Computed values

Compound	Space group	Method	V/N [Å^3/atom]	measured
Sr-Ni-Sn compound Sr2Ni9Sn	No. 65	r2SCAN meta-GGA	15	-
Mg5Rh6Ge (magnesium rhodium germanide)	No. 71	r2SCAN meta-GGA	14	-
BaNd2ZnO5	I4/mcm	r2SCAN+rVV10	15	volume = 14.72 Å³/atom (diffraction)
Pb6Ta8O25 (lead tantalum oxide)	No. 5	HSE06 hybrid DFT	15	-